First-principles data

| formula | symmetry | case | functional | remark | calculated energy gap [eV] | experimental value |
|---|---|---|---|---|---|---|
| dicesium uranium hexabromide (Cs₂UBr₆) | Fm3̄m | - | PBEsol+U+SOC | - | 2.57 | - |
| Sc4Ni5Zn | P4/mmm | (110) surface, 4.4 Å film | HSEsol | - | 0.00 | - |
| MgSc2B6 | P6/mmm | - | HSE06 | - | 0.00 | - |
| ordered Ba₀.₅Ca₀.₅Pb₂ | Pnma | - | r²SCAN+SOC | - | 0.00 | - |
| SnGe₂ (1 0 1) surface | I4₁/amd | 8.2 Å layer with hydrogen surface passivation | HSE06 | - | 0.81 | - |
| CoVO4 | C2/m | - | PBEsol+DMFT | - | 1.02 | - |
| MgHf₄N₅ | - | slab cut parallel to the (001) plane, parent-cubic {100} orientation, thickness of about 9 Å, with replacement of the outermost magnesium by zinc | HSE06 | - | 0.00 | - |
| vacancy-ordered double perovskite cesium hexabromotellurate(IV) | Fm3̄m | - | HSE06 | - | 2.82 | optical gap 2.2 eV (optical) |
| V₄WRu | P4/mmm | - | r2SCAN | - | 0.00 | - |
| SrSbS₂I (0 1 0) surface | P2₁/m | d_slab = 15.7 Å | HSE06 | - | 2.48 | - |
| Ni2Sn3 | - | (0001) film, about 11 Å thick, with Pd for the outermost Ni | HSE12 | - | 0.00 | - |
| Cs₅CuSb₂ | R3̄m | - | PBEsol | - | 0.92 | - |
| PtSe | Fm3̄m | - | HSE06 | - | 0.00 | - |
| ordered In₀.₈Ga₀.₂P₀.₄As₀.₆ (1 0 0) surface | C2 | d_slab = 9.3 Å | HSE06 | - | 1.42 | - |
| Ag₂SiSe₃ (1 0 0) surface | Cmc2₁ | d_slab = 18.0 Å | revTPSS | - | 1.15 | - |
| InSnBi (112̄0) surface | P3m1 | d_slab = 3.4 Å | HSE12s | - | 0.00 | - |
| Hf₂ZrNi | P4/mmm | - | r2SCAN | - | 0.00 | - |
| Sc₃In₂Se₆ (0 1 0) surface | C2/m | d_slab = 17.3 Å | r²SCAN+SOC | - | 0.00 | - |
| Sc₃MoN₄ | P2/c | - | r²SCAN+SOC | - | 0.00 | - |
| Cd₂Mn₃O₈ | C2/m | - | HSE06 | not the ground state | 3.16 | - |
| Ti2TaW2Mo4 | C2/m | (100) surface, 19.1 Å film | HSE06 | - | 0.00 | - |
| sodium monoxide (Na₂O) | P3̄m1 | - | optB86b-vdW | - | 0.45 | - |
| Au₃Cu₂ | C2/m | - | HSE03+SOC | - | 0.00 | - |
| WCo₂Al (1 1 0) surface | P4/mmm | d_slab = 5.7 Å | HSE06 | - | 0.00 | - |